Computed values

We ran DFT-r2SCAN on hexagonal RuGa2Al6 in P-62m, no. 189 and found that its average volume per atom is 16 Å³/atom.

We ran N12 on orthorhombic IrCuO4 in Cmmm, no. 65 (remark: doubtful) and found that its average volume per atom is 10 Å³/atom.

We ran vdW-DF-cx on tetragonal N in P4_2/mnm, no. 136 and found that its average volume per atom is 21 Å³/atom.

When monoclinic Ag2GeSiTe4 in C2, no. 5 is calculated with DFT-r2SCAN, the average volume per atom is 32 Å³/atom.

When TaCoNiAl5 in Pmm2 is calculated with DFT-r2SCAN, the average volume per atom is 14 Å³/atom.

Experiment gives Zr6FeAl2 (P-62m) a volume of 20.29 Å³/atom (diffraction). When hexagonal Zr6FeAl2 in P-62m, no. 189 is calculated with EAM (force field) (remark: doubtful: it relaxed to a cell whose proportions differ from the given one's by over 8%), the average volume per atom is 20 Å³/atom.

In the lab, unstrained Ca3SiO (Pnma) shows a volume of 20.98 Å³/atom (diffraction). When orthorhombic antiperovskite Ca3SiO in Pnma, no. 62 (uniaxial strain ε = -1.5% along [100]) is calculated with MACE-MPA-0 (machine-learned potential), the average volume per atom is 21 Å³/atom.

We ran DFT-HSE06 on RbKNaAs in P63mc and found that its average volume per atom is 35 Å³/atom.